B2 MgY (Pm-3m, No. 221), CsCl-type starting geometry by RPBE -> volume per atom 28.5 Å^3/atom; vs measured: volume 27.65 Å³/atom (diffraction)
rhombohedral Al2PSb (R3m, No. 160), at 1 GPa by PBE+D3 -> volume per atom 24.4 Å^3/atom
tetragonal CrMoO6 (P4212, No. 90) by PBEsol (remark: doubtful: it relaxed to a cell whose proportions differ from the given one's by over 8%) -> volume per atom 13.6 Å^3/atom
monoclinic PbHg2Zn2O5 (C2/m, No. 12) by PBE -> volume per atom 13.9 Å^3/atom
rhombohedral GST124 (R3m, No. 160), +1.5% isotropic strain within the (0001) plane by rev-vdW-DF2 -> volume per atom 31.6 Å^3/atom
monoclinic zirconia (P21/c, No. 14), -1.5% isotropic strain within the (001) plane by rigid-ion Morse (force field) -> volume per atom 11.7 Å^3/atom; vs measured: unstrained ZrO2 (P21/c): volume 11.74 Å³/atom (diffraction)
rhombohedral GaAlN2 (R3m, No. 160), +1% isotropic strain within the (0001) plane by PBE -> volume per atom 11.4 Å^3/atom
monoclinic NbW2Mo2 (Cm, No. 8) by PET-MAD-S 1.6 (machine-learned potential) -> volume per atom 16.2 Å^3/atom
In4Ga4P5As3 (Cm), +0.8% uniaxial strain along [010] by PBE+D3(BJ) -> volume per atom 24.3 Å^3/atom
tetragonal Sr2HfSnO6 (I4/m, No. 87) by PBEsol -> volume per atom 13.4 Å^3/atom
tetragonal ZnSnO2 (P4mm, No. 99) by PBE+D3(BJ) (remark: doubtful) -> volume per atom 16.8 Å^3/atom
tetragonal K2In2IClBr2 (P4mm, No. 99) by r²SCAN -> volume per atom 32.8 Å^3/atom
monoclinic TiVO4 (C2/c, No. 15) by PET-OMat-S (machine-learned potential) -> volume per atom 10.5 Å^3/atom
orthorhombic FeCoB2 (Pmc21, No. 26) by SevenNet-l3i5 (machine-learned potential) -> volume per atom 7.9 Å^3/atom
orthorhombic CaBaHf2O6 (Amm2, No. 38) by PBE -> volume per atom 14.2 Å^3/atom
trigonal Hf2WMo3N6 (P3m1, No. 156), -2.25% isotropic strain within the (0001) plane by r²SCAN -> volume per atom 10.2 Å^3/atom
monoclinic Hg4Zn2Se3Te3 (Pm, No. 6), +2% isotropic strain within the (100) plane by Stillinger-Weber (force field) -> volume per atom 29.4 Å^3/atom
hexagonal ThV2H2 (P6/mmm, No. 191) by PBEsol -> volume per atom 12.3 Å^3/atom
rhombohedral Cu2Pt (R32, No. 155) by MACE-MPA-0 (machine-learned potential) -> volume per atom 13.4 Å^3/atom
tetragonal MgGeO2 (P4mm, No. 99) by rev-vdW-DF2 -> volume per atom 15.3 Å^3/atom
tetragonal Dy6Mn7Al16 (I4/mmm, No. 139) by PBE -> volume per atom 17.6 Å^3/atom
trigonal HgSiCS (P3m1, No. 156) by MACE-MPA-0 (machine-learned potential) (remark: doubtful: it relaxed to a cell whose proportions differ from the given one's by over 8%) -> volume per atom 16.5 Å^3/atom
trigonal GeSi3 (P3m1, No. 156), +3% isotropic strain within the (0001) plane by LDA -> volume per atom 21.3 Å^3/atom
P2O3 (Pccn) by PBEsol (remark: doubtful) -> volume per atom 15.0 Å^3/atom; vs measured: P2O3 (P21/m): volume 16.60 Å³/atom (diffraction)
tetragonal ScInAl2N4 (I-4, No. 82), +2.4% [001] uniaxial strain by PBEsol -> volume per atom 12.5 Å^3/atom
hexagonal PbCaO2 (P-6m2, No. 187) by MACE-MPA-0 (machine-learned potential) -> volume per atom 16.2 Å^3/atom
trigonal CoPdNi (P3m1, No. 156) by SevenNet-0 (machine-learned potential) -> volume per atom 12.6 Å^3/atom
Mg2SSe (R3m) by PET-OMat-S (machine-learned potential) -> volume per atom 25.0 Å^3/atom
Bi2TeSe (P3m1) by LDA -> volume per atom 30.7 Å^3/atom
tetragonal GeSnZr2O6 (P4/mmm, No. 123), at 4 GPa by PBE -> volume per atom 14.1 Å^3/atom
orthorhombic Fe2Co2PtNi7 (Pmm2, No. 25), +3% isotropic strain within the (001) plane by EAM (force field) -> volume per atom 11.3 Å^3/atom
rhombohedral CdZn4S4Te (R3m, No. 160) by Stillinger-Weber (force field) -> volume per atom 22.6 Å^3/atom